Computed values

- RuFeK2O6 (Fm-3m), 1 + 1 superlattice: CHGNet 0.3.0 (machine-learned potential) shear modulus (Hill average) 47.54 GPa, Young's modulus (Hill average) 126.7 GPa, Poisson's ratio (Hill average) 0.333, longitudinal speed of sound in a polycrystal 6.550 km/s, transverse speed of sound in a polycrystal 3.279 km/s, elastic Debye temperature 472.7 K
- HgCdSeS (P3m1), 3 + 3 superlattice: r²SCAN volume 22.0 Å³/atom
- CoNiPdInSb (Pmm2), 1 + 1 superlattice: r²SCAN magnetic moment 0.17 μB/atom
- scheelite-type barium molybdate: GGA-PBEsol volume 16.4 Å³/atom [expt.: volume 16.67 Å³/atom (298 K, diffraction)]